First-principles data

Formula  Space group  System  Method  Cell volume per atom [Å³ per atom]  experiment
AsGaP2Sb2  I-4m2, no. 119  -  PBEsol  25.5  -
ordered YSe0.75S0.25  Pm-3m, no. 221  -  LDA  21.9  -
rock-salt titanium carbide  Fm-3m, no. 225  +1.6% biaxial strain in the (110) plane  MEAM (force field)  11.0  unstrained TiC (Fm-3m): volume 10.13 Å³/atom (diffraction)
CdTe (cadmium telluride)  -  -  PET-OMat-S+D3(BJ) (machine-learned potential)  34.7  volume 34.01 Å³/atom (diffraction)
CNNb2Zr2  P4mm, no. 99  -  r²SCAN  15.2  -
Ru (ruthenium)  -  -  EAM (force field)  13.6  volume 13.57 Å³/atom (diffraction)
BaMg2Bi2  P-3m1  -  AM05  33.8  volume 33.63 Å³/atom (diffraction)
perovskite KMgF3  Pm-3m  -  PBEsol  12.7  volume 12.70 Å³/atom (diffraction)
Ga3AlAs4  I-42m  -  GFN1-xTB (tight binding)  23.4  -
NbTiMo2  Cmmm  -  PBEsol  15.8  -
MgCNi3  Pm-3m  at 12 GPa  PBE  10.5  -
zinc-blende LiI  F-43m  -  PET-OMAD-S (machine-learned potential)  31.7  LiI (Fm-3m): volume 27.00 Å³/atom (diffraction)
BPS4 (boron thiophosphate)  I-4, no. 82  -  PBEsol  18.5  BPS4 (I222): volume 22.15 Å³/atom (diffraction)
chalcopyrite lithium gallium telluride  -  -  LDA  28.2  -
Be (beryllium)  P63/mmc, no. 194  -2.4% uniaxial strain along [0001]  r²SCAN  7.7  unstrained Be (P63/mmc): volume 8.11 Å³/atom (diffraction)
AlB2-type titanium diboride  P6/mmm, no. 191  at 4.5 GPa  PBEsol  8.2  TiB2 (P6/mmm) at ambient pressure: volume 8.59 Å³/atom (diffraction)
rock-salt CsCl  Fm-3m  -  LDA  38.1  volume 43.24 Å³/atom (diffraction)
Y2C (diyttrium carbide)  R-3m, no. 166  -1% biaxial strain in the (0001) plane  PBE  22.6  unstrained Y2C (R-3m): volume 22.71 Å³/atom (diffraction)
Ag2Na  Fd-3m, no. 227  +1.5% biaxial strain in the (001) plane  MACE-MPA-0 (machine-learned potential)  22.3  unstrained Ag2Na (Fd-3m): volume 20.72 Å³/atom (diffraction)
rock-salt HfC  Fm-3m  -1.5% uniaxial strain along [001]  PET-OMAD-S (machine-learned potential)  12.1  -
rhombohedral molybdenum diboride  -  +0.5% biaxial strain in the (0001) plane  PBEsol  9.1  unstrained MoB2 (P6/mmm): volume 8.27 Å³/atom (diffraction)
2H-SiC  P63mc  -0.75% biaxial strain in the (10-10) plane  PBE+D3(BJ)  10.1  unstrained SiC (P63mc): volume 10.34 Å³/atom (diffraction)
B2 CaCd  Pm-3m, no. 221  -  PBE  28.5  -
PtS  P42/mmc  -  PBEsol  18.3  volume 18.36 Å³/atom (diffraction)
Cs2Sb2Al2O7  P-3m1  -  PET-OMat-S+D3(BJ) (machine-learned potential)  19.7  -
TiSiC2  P3m1  -1% uniaxial strain along [0001]  PET-OMAD-S (machine-learned potential)  11.6  -
β-titanium  -  -  AM05  16.5  volume 17.68 Å³/atom (298 K, diffraction)
CuLi2Pb  F-43m, no. 216  -  PBEsol  16.0  -
B1 potassium hydride  -  -  PBEsol  22.0  volume 23.15 Å³/atom (diffraction)
TiNb3H8  Pm-3m  -  PBEsol  7.5  -
Li4OS  P4/mmm, no. 123  -  PBEsol  11.4  -
Al2InSb3  P3m1, no. 156  -  LDA  30.1  -